First-principles data

HSE06 gives monoclinic RaTi(PO4)2 [C2/m, No. 12] a computed least direct gap of 4.49 eV, a computed band gap with spin-orbit coupling of 4.44 eV and a computed least direct gap with spin-orbit coupling of 4.48 eV.

GW (G0W0 from r2SCAN) gives α-Si3N4 a computed least direct gap of 7.08 eV, a quasiparticle weight at valence top of 0.81 and a quasiparticle weight at conduction bottom of 0.85. Experiment gives it an optical gap of 5.6 eV (powder, diffuse reflectance edge).

HSE06 gives tetragonal NaMoCl6 [P42/m, No. 84] a computed least direct gap of 1.48 eV.

GW (G0W0 from r2SCAN) gives rhombohedral WMoO6 [R3m, No. 160] a computed least direct gap of 3.60 eV, a quasiparticle weight at valence top of 0.72, a quasiparticle weight at conduction bottom of 0.77, a computed band gap with spin-orbit coupling of 3.47 eV and a computed least direct gap with spin-orbit coupling of 3.52 eV.